{"formula": "LuAgSe2", "sg": "P2/m, no. 10", "xc": "PBEsol", "compression modulus [GPa]": 54}
{"formula": "MgPb2SSe2", "sg": "P3m1, no. 156", "xc": "TPSS", "harmonic average of the effective mass of holes over crystal directions [mₑ]": 0.227}
{"formula": "LuInOS", "sg": "Cmme, no. 67", "xc": "r2SCAN", "mass per unit volume [g/cc]": 7.312, "mean nearest-neighbour (NN) spacing [Å]": 2.497, "unit-cell edge length a [Å]": 5.477, "unit-cell parameter b [Å]": 5.484, "lattice parameter c [Å]": 10.22, "average In-site bond length (2 nearest neighbors) [Å]": 2.739}
{"formula": "KAg2VO4", "sg": "I-42m, no. 121", "xc": "PBEsol", "average electron effective mass [mₑ]": 1.05}
{"formula": "GeSSe", "sg": "Cc", "xc": "HSE06+BSE", "binding energy E_bind of the lowest momentum-direct exciton [eV]": 0.458, "E_opt (first bright exciton) [eV]": 2.859, "refractive index at 589 nm including excitonic effects": 2.817}
{"formula": "PdNiSn4", "sg": "P4/mmm", "case": "at 4 GPa", "xc": "PBEsol", "remark": "without LO-TO splitting", "maximum zone-center phonon frequency (no LO-TO splitting) [cm-1]": 191}
{"formula": "AgCuGa2Te3S", "sg": "Cm, no. 8", "xc": "r2SCAN", "E_form [eV per atom]": -0.38}
{"formula": "BaSr2MgO", "sg": "P4/mmm, no. 123", "xc": "HSE06", "density of electronic states g(E) within roughly 0.4 eV on either side of the Fermi level [states/eV per atom]": 0.531, "isotropic shear modulus μ (Hill approximation) [GPa]": 20.09, "E_VRH [GPa]": 49.30, "ω_max(Γ) of the simulation cell [cm-1]": 199.7, "polycrystalline Poisson's ratio ν (Hill average)": 0.227, "polycrystalline longitudinal sound velocity [km s⁻¹]": 3.931}
{"formula": "zinc-blende InSb", "sg": "F-43m", "xc": "HSE12s", "calculated band gap [eV]": 0.31, "experiment": "band gap 0.17 eV (zinc blende, 300 K, FTIR transmittance)"}
{"formula": "Ta6CN5", "sg": "P-6m2, no. 187", "xc": "PET-OMat-S (machine-learned potential)", "remark": "without LO-TO splitting", "maximum zone-center phonon frequency (no LO-TO splitting) [cm-1]": 673}
{"formula": "Co2Ni3Ag", "sg": "P4/mmm", "case": "-0.75% biaxial strain in the (001) plane", "xc": "PBEsol", "calculated band gap [eV]": 0.00}
{"formula": "Ga4Al3As3Sb4", "sg": "R3m, no. 160", "case": "on the lattice of Ga4Al3P3Sb4", "xc": "HSEsol", "calculated band gap [eV]": 0.40}
{"formula": "BiSbAs2", "sg": "R3m", "case": "-0.5% uniaxial strain along [1-100]", "xc": "r²SCAN+D3(BJ)", "cell volume per atom [Å^3/atom]": 28.0}
{"formula": "Ta3Au", "sg": "Cmmm, no. 65", "xc": "r2SCAN", "calculated band gap [eV]": 0.00, "experiment": "Ta3Au (A15, Pm-3n): band gap 0 eV (a metal, no gap)"}
{"formula": "NiAs-type NbS", "sg": "P63/mmc", "xc": "optPBE-vdW", "density of electronic states g(E) within roughly 0.4 eV on either side of the Fermi level [states/eV per atom]": 0.652}
{"formula": "KYSTe", "sg": "R3m, no. 160", "xc": "PET-MAD-S 1.6 (machine-learned potential)", "cell volume per atom [Å^3/atom]": 30.4}
{"formula": "Mg2Pb2SnS5", "sg": "R3m", "case": "-1.2% uniaxial strain along [0001]", "xc": "HISS", "calculated minimum vertical band gap [eV]": 1.359, "elastic strain energy [meV/atom]": 0.859, "uniaxial normal stress (compression negative) [GPa]": -1.015}
{"formula": "CuAu-ordered GaAlN2", "sg": "P-4m2", "xc": "PBEsol", "cell volume per atom [Å^3/atom]": 10.9}
{"formula": "ZrSi2C3", "sg": "Imm2, no. 44", "xc": "AM05", "remark": "doubtful: the gap is so narrow that the bands may be inverted", "average electron effective mass [mₑ]": 0.32}
{"formula": "YScSn", "sg": "P4/nmm", "xc": "HSEsol", "cell volume per atom [Å^3/atom]": 25.7}
{"formula": "MgTi2O4 spinel", "sg": "Fd-3m, no. 227", "case": "+1% biaxial strain in the (110) plane", "xc": "GFN1-xTB (tight binding)", "cell volume per atom [Å^3/atom]": 9.3}
{"formula": "K3H2F", "sg": "P-3m1, no. 164", "xc": "PBEsol+D3(BJ)", "calculated minimum vertical band gap [eV]": 3.819}
{"formula": "CsBa2F5", "sg": "I4/mmm", "xc": "rev-vdW-DF2", "average electron effective mass [mₑ]": 0.49}
{"formula": "Mg2Ge2PAs3", "sg": "C2, no. 5", "xc": "PBEsol", "cell volume per atom [Å^3/atom]": 23.9}
{"formula": "FeNiP", "sg": "P-62m, no. 189", "xc": "SevenNet-0 (machine-learned potential)", "lowest optical-branch frequency at the BZ center (negative for an imaginary mode) [cm-1]": 58.36}
{"formula": "Cs2K2H3Br", "sg": "Pmmm, no. 47", "xc": "r²SCAN+D4", "ω_max(Γ) of the simulation cell [cm-1]": 688.1}
{"formula": "Co7Ag", "sg": "Fm-3m", "xc": "r2SCAN", "mass per unit volume [g/cc]": 9.258, "mean nearest-neighbour (NN) spacing [Å]": 2.546, "unit-cell edge length a [Å]": 7.201, "average Ag-site bond length (12 nearest neighbors) [Å]": 2.546}
{"formula": "Sr2Ir", "sg": "Fm-3m, no. 225", "xc": "r2SCAN", "remark": "without LO-TO splitting", "maximum zone-center phonon frequency (no LO-TO splitting) [cm-1]": 133}
{"formula": "Mo3Al5", "sg": "Cmmm", "xc": "r2SCAN", "Debye temperature (elastic) [K]": 494.3}
{"formula": "ScAgCuIn", "sg": "F-43m, no. 216", "xc": "SG4", "lowest optical-branch frequency at the BZ center (negative for an imaginary mode) [cm-1]": 106.8}
{"formula": "In2Al5As5Sb2", "sg": "R3m, no. 160", "xc": "PBEsol", "cell volume per atom [Å^3/atom]": 26.0}
{"formula": "GaSF", "sg": "P3m1, no. 156", "xc": "HSE06+D3", "unit-cell edge length a [Å]": 3.646, "lattice parameter c [Å]": 5.104, "mass per unit volume [g/cc]": 3.413, "mean nearest-neighbour (NN) spacing [Å]": 1.937}